crystal & space group & system & method & remark & result & expt. \\
\hline
monoclinic AgMn$_{4}$O$_{8}$ & Cm, no. 8 & temperature: 300 & DFT-HSE06 & without scattering by spins, k-mesh untested & lattice thermal conductivity in its best direction at 300 K by the Boltzmann equation in HSE06 31.14 W/(m K); mean lattice thermal conductivity with one isotope of each element at 300 K by the Boltzmann equation in HSE06 14.15 W/(m K); lattice thermal conductivity along a at 300 K by the Boltzmann equation in HSE06 4.82 W/(m K); lattice thermal conductivity along b at 300 K by the Boltzmann equation in HSE06 31.14 W/(m K); lattice thermal conductivity along c at 300 K by the Boltzmann equation in HSE06 5.94 W/(m K) & - \\
triclinic SnTa$_{2}$TeO$_{10}$ & P1, no. 1 & temperature: 300 & DFT-HSE06 & - & lattice thermal conductivity in its best direction at 300 K by the Boltzmann equation in HSE06 14.69 W/(m K); mean lattice thermal conductivity with one isotope of each element at 300 K by the Boltzmann equation in HSE06 11.65 W/(m K); share of the heat-carrying phonons' scattering that is by four-phonon collisions at 300 K by the Boltzmann equation in HSE06 3.0 %; free path beyond which half of the heat is carried at 300 K by the Boltzmann equation in HSE06 77.1 nm; lattice thermal conductivity along a at 300 K by the Boltzmann equation in HSE06 9.93 W/(m K); lattice thermal conductivity along b at 300 K by the Boltzmann equation in HSE06 9.68 W/(m K) & - \\
monoclinic Cs$_{4}$FeRuO$_{6}$ & C2, no. 5 & temperature: 300 & DFT-HSE06 & without scattering by spins & lattice thermal conductivity in its best direction at 300 K by the Boltzmann equation in HSE06 0.91 W/(m K); mean lattice thermal conductivity with one isotope of each element at 300 K by the Boltzmann equation in HSE06 0.60 W/(m K); lattice thermal conductivity along a at 300 K by the Boltzmann equation in HSE06 0.50 W/(m K); lattice thermal conductivity along b at 300 K by the Boltzmann equation in HSE06 0.41 W/(m K); lattice thermal conductivity along c at 300 K by the Boltzmann equation in HSE06 0.91 W/(m K) & - \\
cubic BiTeI & F-43m, no. 216 & temperature: 300 & DFT-HSE06 & - & lattice thermal conductivity in its best direction at 300 K by the Boltzmann equation in HSE06 0.59 W/(m K); mean lattice thermal conductivity with one isotope of each element at 300 K by the Boltzmann equation in HSE06 0.59 W/(m K); share of the heat-carrying phonons' scattering that is by four-phonon collisions at 300 K by the Boltzmann equation in HSE06 14.0 %; free path beyond which half of the heat is carried at 300 K by the Boltzmann equation in HSE06 45.6 nm; lattice thermal conductivity along a at 300 K by the Boltzmann equation in HSE06 0.59 W/(m K); lattice thermal conductivity along b at 300 K by the Boltzmann equation in HSE06 0.59 W/(m K) & BiTeI (P3m1): thermal conductivity = 0.86 W/(m K) (in the basal plane, 295 K, less the electrons' part) \\
orthorhombic MgZnTe$_{2}$ & Pna2$_{1}$, no. 33 & temperature: 300 & DFT-HSE06 & - & lattice thermal conductivity in its best direction at 300 K by the Boltzmann equation in HSE06 11.50 W/(m K); mean lattice thermal conductivity with one isotope of each element at 300 K by the Boltzmann equation in HSE06 10.61 W/(m K); share of the heat-carrying phonons' scattering that is by four-phonon collisions at 300 K by the Boltzmann equation in HSE06 17.3 %; free path beyond which half of the heat is carried at 300 K by the Boltzmann equation in HSE06 307.7 nm; lattice thermal conductivity along a at 300 K by the Boltzmann equation in HSE06 9.55 W/(m K); lattice thermal conductivity along b at 300 K by the Boltzmann equation in HSE06 9.92 W/(m K) & - \\
monoclinic ZnGaGeN$_{3}$ & P2$_{1}$, no. 4 & temperature: 300 & DFT-HSE06 & - & lattice thermal conductivity in its best direction at 300 K by the Boltzmann equation in HSE06 86.17 W/(m K); mean lattice thermal conductivity with one isotope of each element at 300 K by the Boltzmann equation in HSE06 88.07 W/(m K); share of the heat-carrying phonons' scattering that is by four-phonon collisions at 300 K by the Boltzmann equation in HSE06 3.2 %; free path beyond which half of the heat is carried at 300 K by the Boltzmann equation in HSE06 553.7 nm; lattice thermal conductivity along a at 300 K by the Boltzmann equation in HSE06 77.66 W/(m K); lattice thermal conductivity along b at 300 K by the Boltzmann equation in HSE06 86.17 W/(m K) & - \\
orthorhombic ZnGa$_{3}$GeP$_{5}$ & C222$_{1}$, no. 20 & temperature: 300 & DFT-HSE06 & - & lattice thermal conductivity in its best direction at 300 K by the Boltzmann equation in HSE06 59.98 W/(m K); mean lattice thermal conductivity with one isotope of each element at 300 K by the Boltzmann equation in HSE06 60.38 W/(m K); share of the heat-carrying phonons' scattering that is by four-phonon collisions at 300 K by the Boltzmann equation in HSE06 11.0 %; free path beyond which half of the heat is carried at 300 K by the Boltzmann equation in HSE06 578.2 nm; lattice thermal conductivity along a at 300 K by the Boltzmann equation in HSE06 58.71 W/(m K); lattice thermal conductivity along b at 300 K by the Boltzmann equation in HSE06 46.88 W/(m K) & - \\
wurtzite GeSi & P63mc & temperature: 300 & DFT-HSE06 & - & lattice thermal conductivity in its best direction at 300 K by the Boltzmann equation in HSE06 118.60 W/(m K); mean lattice thermal conductivity with one isotope of each element at 300 K by the Boltzmann equation in HSE06 158.53 W/(m K); share of the heat-carrying phonons' scattering that is by four-phonon collisions at 300 K by the Boltzmann equation in HSE06 11.9 %; free path beyond which half of the heat is carried at 300 K by the Boltzmann equation in HSE06 761.6 nm; lattice thermal conductivity along a at 300 K by the Boltzmann equation in HSE06 118.60 W/(m K); lattice thermal conductivity along b at 300 K by the Boltzmann equation in HSE06 118.60 W/(m K) & - \\